Crystal; Symmetry; System; Theory; Remark; Result; lab value
Ti3InN; Pm-3m; -; r2SCAN; -; "crystal density 6.13 g/cm3; signed distance to the hull of all other phases (positive above) 28 meV atom⁻¹; atomisation energy per atom 5.22 eV/atom; DOS at the Fermi level 0.43 per eV per atom"; density = 6.15 g/cm³ (cubic, X-ray density)
Sn1 Ta3; Pm-3n; (211)-oriented surface; r2SCAN; -; surface energy 2.04 J/m²; -
In1 Sb1 Sn2; I-42d; -; r²SCAN+rVV10; -; "G 21 GPa; Young modulus 55 GPa"; -
MnSiO3; C2/c; -; HSE06; -; "max. atomic moment 4.24 μB; magnetisation μ_0M 0.00 T; energy change from FM to the most stable non-FM ordering -23 meV per magnetic atom"; -
Be1 Na2 Se2; Ibam; -; r2SCAN; -; formation enthalpy -1.16 eV/atom; -
Sc4GeSe3; I4/mmm; -; r²SCAN+rVV10; -; bulk modulus B 88 GPa; -
Al1 Co4 Mn3; I4/mmm; -; r²SCAN+DMFT at 600 K with a fixed double counting; -; magnetic-ion contribution to the states at the poorer edge of the DMFT gap (0 if there is no gap or a wide band sets it) 0.00 %; -
NbRhSn half-Heusler; -; -; r2SCAN; -; "crystal density 8.91 g/cm3; signed distance to the hull of all other phases (positive above) -171 meV atom⁻¹; atomisation energy per atom 5.62 eV/atom"; density = 9.06 g/cm³ (AgAsMg type, powder, X-ray density)
P1 Rh1 S1; P213; -; HSE06; -; calculated band-gap energy 2.25 eV; -
F6 Mg2 Pb1; P-31m; -; r2SCAN; -; "crystal density 4.90 g/cm3; signed distance to the hull of all other phases (positive above) 24 meV atom⁻¹; atomisation energy per atom 4.67 eV/atom"; -
Ba2NiWO6; Fm-3m; -; r²SCAN+U; -; calculated direct band gap 3.70 eV; band gap = 3.2 eV (powder, UV-visible diffuse reflectance)
HgCd4S5; I-4; -; r²SCAN+rVV10; -; formation enthalpy -0.67 eV/atom; -
SiTeS; P21/c; -; HSE06; -; calculated band-gap energy 2.67 eV; -
SrCoF5; P21/c; -; r²SCAN+U; -; "crystal density 4.36 g/cm3; signed distance to the hull of all other phases (positive above) -29 meV atom⁻¹"; -
Bi3 In1 S6; P21/m; -; rev-vdW-DF2; -; volume per atom 24.5 Å^3/atom; -
Pb3 Zr5; P63/mcm; -; r2SCAN; -; bulk modulus B 104 GPa; -
Hf1 Mn6 Sn6; P6/mmm; -; r2SCAN; -; bulk modulus B 66 GPa; -
Mn3 Rh1; Cmcm; -; r2SCAN; -; volume per atom 14.2 Å^3/atom; -
Y5Al3C4; C2/m; (10-2) surface; r2SCAN; -; electron work function 3.61 eV; -
P6 Si4 Sr3; P21/m; -; r2SCAN; -; ε_∞ (r2SCAN) 8.46; -
I2 Pd2 Se1; I41/amd; (103)-oriented surface; r²SCAN+rVV10; may be polar; surface energy 0.44 J/m²; -
Li3 Ni4 O8 Sb1; C2/m; -; HSE06; -; "HSE06 Young's modulus 201 GPa; G_HSE06 79 GPa; K_HSE06 143 GPa; Z_ac 37.51 MRayl"; -
Al4 Mg1 O7; C2/c; -; diffusion Monte Carlo on cohesion (with LDA's fixed nodes, against r²SCAN); -; DMC correction to the cohesive energy -0.01 eV/atom; -
Os1 Pr3 Si1; Fmmm; (131)-oriented surface; r2SCAN; -; surface energy 0.88 J/m²; -
B1 O3 Y1; Pnma; (211)-oriented surface; r2SCAN; -; surface energy 0.97 J/m²; -
Ag5 Se3; P-1; -; r2SCAN; -; "G 9 GPa; Young modulus 26 GPa"; -
Cu1 F6 Ta1; R-3; (10-11)-oriented surface; r²SCAN+rVV10; -; surface energy 0.33 J/m²; -
La3 Pd1 Rh1; R3; -; r2SCAN; -; bulk modulus B 55 GPa; -
Ag2CdSiO4; I-4; -; r2SCAN; -; formation enthalpy -1.46 eV/atom; -
C4H4N2; Pnnm; (011)-oriented surface; r²SCAN+rVV10; -; E_vac − E_VBM 5.64 eV; -
In1 O4 Ru1; P21/c; -; r²SCAN+DMFT at 600 K with a fixed double counting; -; magnetic-ion contribution to the states at the poorer edge of the DMFT gap (0 if there is no gap or a wide band sets it) 0.00 %; -
Cu1 Sc1 Se2; C2/m; -; r²SCAN+rVV10; -; total magnetic moment per atom 0.00 μB/atom; -